DFT results

With r2SCAN meta-GGA, we obtain for As substituting for N (next to 1 Hf, 4 Nb and 1 Ti) in NbTi2HfN4 (P4mm, #99) (site fraction 1/16) a cell length a of 3.087 angstrom, a lattice parameter c of 9.398 angstrom, a doped-site bond distance d_avg, averaged over the 6 nearest neighbours of 2.557 angstrom and a relative variation of the volume per atom of 7.334 %.
Calculations on SnMnCa2Se4 (P2/m, #10) with r2SCAN meta-GGA yield a cell length a of 7.155 angstrom, a lattice parameter b of 4.141 angstrom and a lattice parameter c of 7.215 angstrom.
Calculations on As substituting for N in Sc2TiSnN (P4/mmm) (1 in 6) with r2SCAN meta-GGA yield a cell length a of 4.579 angstrom, a lattice parameter c of 4.207 angstrom, a doped-site bond distance d_avg, averaged over the 6 nearest neighbours of 2.443 angstrom and a relative variation of the volume per atom of 6.046 %.
Calculations on InAgMgTe3 (P1, #1) with HSE06 hybrid DFT yield a cell length a of 4.579 angstrom, a lattice parameter b of 6.509 angstrom, a lattice parameter c of 7.926 angstrom, a ρ of 5.115 g/cm³, a mean nearest-neighbour distance of 2.781 angstrom and an avg. distance from Ag to its 4 NNs of 2.811 angstrom.
With r2SCAN meta-GGA, we obtain for Co substituting for Ru in CrRuIr6 (P4/mmm) (1 in 4) a cell length a of 5.392 angstrom, a lattice parameter c of 3.816 angstrom, a doped-site bond distance d_avg, averaged over the 12 nearest neighbours of 2.703 angstrom and a relative variation of the volume per atom of -0.502 %.
With r2SCAN meta-GGA, we obtain for Ni substituting for Cr (site 1 of 2) in Cr2VScO6 (R3, #146) (site fraction 1/8) a cell length a of 5.070 angstrom, a lattice parameter c of 13.75 angstrom, a doped-site bond distance d_avg, averaged over the 6 nearest neighbours of 2.057 angstrom and a relative variation of the volume per atom of 0.014 %.
With r2SCAN meta-GGA, we obtain for Be2Ge2PAs3 (C2, #5) a cell length a of 11.97 angstrom, a lattice parameter b of 5.355 angstrom and a lattice parameter c of 5.348 angstrom.
With DFT (PBEsol), we obtain for NaGeSb (P6_3mc, #186) a cell length a of 4.036 angstrom, a lattice parameter c of 11.65 angstrom, a ρ of 4.393 g/cm³, a mean nearest-neighbour distance of 2.845 angstrom and a shortest nearest-neighbor distance of 2.697 angstrom.
Calculations on Ti9ZnIn2 (P4/mmm) with r2SCAN meta-GGA yield a cell length a of 4.111 angstrom and a lattice parameter c of 12.28 angstrom.
With r2SCAN+D3(BJ), we obtain for TeAs2 (P-3m1, #164) a cell length a of 3.912 angstrom and a lattice parameter c of 16.81 angstrom.
Calculations on Pt substituting for Au in AlAu2Ti (Fm-3m, #225) (site fraction 1/16) with r2SCAN meta-GGA yield a cell length a of 6.402 angstrom, a doped-site bond distance d_avg, averaged over the 8 nearest neighbours of 2.702 angstrom and a relative variation of the volume per atom of -0.461 %.
Calculations on As substituting for P (site 1 of 2) in ZnP2 (Pna2_1, #33) (site fraction 1/16) with r2SCAN meta-GGA yield a cell length a of 9.245 angstrom, a lattice parameter b of 5.130 angstrom, a lattice parameter c of 5.029 angstrom, a doped-site bond distance d_avg, averaged over the 4 nearest neighbours of 2.375 angstrom and a relative variation of the volume per atom of 1.054 %.
Calculations on P substituting for Se (next to 4 Zn) in Zn7CdS6Se2 (P1, #1) (site fraction 1/4) with r2SCAN meta-GGA yield a cell length a of 3.852 angstrom, a lattice parameter b of 6.764 angstrom, a lattice parameter c of 13.38 angstrom, a doped-site bond distance d_avg, averaged over the 4 nearest neighbours of 2.321 angstrom and a relative variation of the volume per atom of -0.870 %.
Calculations on Mo2Ta2SSe6I (Cm, #8) (widely separated impurity pair) with r2SCAN+D3(BJ) yield a cell length a of 11.73 angstrom, a lattice parameter b of 6.774 angstrom, a lattice parameter c of 14.40 angstrom and a d_min(I–I) of 6.794 angstrom.
With r2SCAN meta-GGA, we obtain for HgAgS (C2/m, #12) a cell length a of 6.228 angstrom, a lattice parameter b of 6.306 angstrom, a lattice parameter c of 7.777 angstrom, a ρ of 7.777 g/cm³ and an avg. distance from Ag to its 2 NNs of 2.385 angstrom.
With r2SCAN meta-GGA, we obtain for Mn2YGe2 (I4/mmm, #139) a cell length a of 4.082 angstrom and a lattice parameter c of 10.98 angstrom. As measured, it has a = 3.994, c = 10.865 Å (polycrystal, 300 K, powder X-ray diffraction).
Calculations on Ag substituting for Ru in Al6PtNi3Ru2 (P4/mmm, #123) (site fraction 1/8) with r2SCAN meta-GGA yield a cell length a of 2.999 angstrom, a doped-site bond distance d_avg, averaged over the 14 nearest neighbours of 2.779 angstrom and a relative variation of the volume per atom of 0.601 %.
Calculations on Sb substituting for Sn (site 2 of 3) in Sn8La2Mg (Cmmm, #65) (site fraction 1/24) with DFT (PBEsol) yield a cell length a of 6.602 angstrom, a lattice parameter b of 6.606 angstrom, a lattice parameter c of 13.53 angstrom, a doped-site bond distance d_avg, averaged over the 12 nearest neighbours of 3.364 angstrom and a relative variation of the volume per atom of 0.379 %.
With r2SCAN meta-GGA, we obtain for Zn substituting for Pt in RhPtSi (F-43m) (1 in 8) a cell length a of 5.620 angstrom, a doped-site bond distance d_avg, averaged over the 4 nearest neighbours of 2.502 angstrom and a relative variation of the volume per atom of -0.034 %.
With HSE06 hybrid DFT, we obtain for Cr substituting for Si in thortveitite-type Sc2Si2O7 (site fraction 1/8) a cell length a of 6.458 angstrom, a lattice parameter b of 8.554 angstrom, a lattice parameter c of 4.730 angstrom, a doped-site bond distance d_avg, averaged over the 4 nearest neighbours of 1.761 angstrom and a relative variation of the volume per atom of 0.923 %.
Calculations on Tl3La5 (I4/mcm, #140) with DFT (PBEsol) yield a cell length a of 12.67 angstrom, a lattice parameter c of 6.248 angstrom, a ρ of 8.664 g/cm³, a mean nearest-neighbour distance of 3.246 angstrom and a shortest nearest-neighbor distance of 3.124 angstrom.
Calculations on Zr6IrTe2 (P31m) with r2SCAN meta-GGA yield a cell length a of 7.822 angstrom and a lattice parameter c of 3.702 angstrom.
With r2SCAN meta-GGA, we obtain for Cd substituting for Co in PtCoBa2O6 (Fm-3m, #225) (site fraction 1/4) (remark: not the ground state) a cell length a of 8.101 angstrom, a doped-site bond distance d_avg, averaged over the 6 nearest neighbours of 2.143 angstrom and a relative variation of the volume per atom of 3.477 %.
Calculations on RhLaSi (P2_13, #198) with r2SCAN meta-GGA yield a cell length a of 6.393 angstrom.
With r2SCAN meta-GGA, we obtain for As substituting for Se in stannite CdCu2GeSe4 (I-42m, #121) (site fraction 1/16) a cell length a of 5.755 angstrom, a lattice parameter c of 11.14 angstrom, a doped-site bond distance d_avg, averaged over the 4 nearest neighbours of 2.419 angstrom and a relative variation of the volume per atom of -0.135 %.
With r2SCAN meta-GGA, we obtain for Sb substituting for Ge in BeHgGeSe4 (I-4) (1 in 5) a cell length a of 5.753 angstrom, a lattice parameter c of 10.50 angstrom, a doped-site bond distance d_avg, averaged over the 4 nearest neighbours of 2.640 angstrom and a relative variation of the volume per atom of 2.133 %.
With HSE06 hybrid DFT, we obtain for Sn2PO4Cl (Ama2) a cell length a of 13.61 angstrom, a lattice parameter b of 8.903 angstrom and a lattice parameter c of 4.841 angstrom. In the lab, Sn2PO4Cl (Ama2) shows a = 13.52, b = 8.673, c = 4.74 Å (diffraction, on the paper's own axes).
Calculations on Ti substituting for Nb (site 1 of 2) in ordered Ta0.5Nb0.5P (C2, #5) (11.1% Ti doping) with r2SCAN meta-GGA yield a cell length a of 4.706 angstrom, a lattice parameter b of 11.43 angstrom, a lattice parameter c of 7.435 angstrom, a doped-site bond distance d_avg, averaged over the 6 nearest neighbours of 2.520 angstrom and a relative variation of the volume per atom of -0.147 %.
With r2SCAN meta-GGA, we obtain for Ga2Al2Pd2Sc3 (Pm, #6) (remark: doubtful) a cell length a of 6.712 angstrom.
With r2SCAN meta-GGA, we obtain for SnInAg5 (P4/mmm, #123) a cell length a of 4.185 angstrom and a lattice parameter c of 8.058 angstrom.
With r2SCAN meta-GGA, we obtain for Pt substituting for Pd in Pd2P (Fm-3m, #225) (site fraction 1/16) a cell length a of 5.693 angstrom, a doped-site bond distance d_avg, averaged over the 4 nearest neighbours of 2.427 angstrom and a relative variation of the volume per atom of 0.116 %.
Calculations on Sb substituting for Bi in Bi2S3O12 (C2/c, #15) (site fraction 1/4) with HSE06 hybrid DFT yield a cell length a of 17.50 angstrom, a lattice parameter b of 6.828 angstrom, a lattice parameter c of 8.837 angstrom, a doped-site bond distance d_avg, averaged over the 9 nearest neighbours of 2.599 angstrom and a relative variation of the volume per atom of 0.678 %.